DFT results

With PBEsol, we obtain for tetragonal PdCo2Mn (P4mm, tetragonal) (under 3 GPa) a density of electronic states g(E) within roughly 0.2 eV on either side of the Fermi level of 0.828 states/eV per atom, a mean magnitude of the group velocity on the Fermi surface of 2.845 10⁵ m/s, a spin polarization near the Fermi level of -24.32 % and a maximum local spin moment of 3.365 μ_B. With rVV10, we obtain for Ca3BiBrCl2 (P4/mmm) an elastic stiffness constant C13 of 10.33 GPa, an elastic stiffness constant C33 of 80.43 GPa, an elastic stiffness constant C44 of 14.44 GPa, a Poisson's ratio (Voigt–Reuss–Hill average) of 0.241, a longitudinal sound velocity v_l (polycrystalline) of 4.081 km s⁻¹ and an isotropic aggregate V_S of 2.383 km s⁻¹. Calculations on monoclinic RhIr2Te3S6 (C2/m, monoclinic) with HISS yield a computed band gap of 0.0 eV. Calculations on tetragonal GaInAu2Te4 (I-4, tetragonal) (under 8 GPa) with r2SCAN (remark: without LO-TO splitting) yield a highest optical phonon frequency at Γ of 234 cm^-1. Experiment gives unstrained ZrGeO4 (I41/a) a volume of 10.41 Å³/atom (diffraction). With HSE06, we obtain for scheelite zirconium germanate (-0.75% (001) biaxial strain) a mean atomic volume of 10 Å³ per atom. With PBEsol, we obtain for tetragonal Ni2PdVGe2 (P4mm, tetragonal) (under 10 GPa) a mean atomic volume of 12 Å³ per atom. Calculations on ZnCd2C3N6 (C2/m) (+1% biaxial strain in the (010) plane) with PET-MAD-S 1.6 (machine-learned potential) yield a mean atomic volume of 12 Å³ per atom. Calculations on monoclinic Au5YBa2S6 (C2/m, monoclinic) (in the unit cell of Ba2YAg5S6) with r2SCAN (remark: doubtful) yield a mean clamped-ion dielectric constant of 8.445 and a zero-frequency electronic refractive index (directional average) of 2.906. With PET-OMat-S (machine-learned potential), we obtain for trigonal CrTaC (P3m1, trigonal) (-0.75% (11-20) biaxial strain) (remark: without LO-TO splitting) a highest optical phonon frequency at Γ of 665 cm^-1. Calculations on tetragonal Ag2Ti (P4/nmm, tetragonal) with optB88-vdW yield a ΔH_f of 0.0 eV/atom. With N12, we obtain for defect chalcopyrite Al2CdTe4 a mean atomic volume of 32 Å³ per atom. With PBEsol, we obtain for Ca2MnTeO6 (Fm-3m) (remark: not the ground state; doubtful: the k-mesh, or the interpolation on it, may be too coarse; without LO-TO splitting) a highest optical phonon frequency at Γ of 630 cm^-1.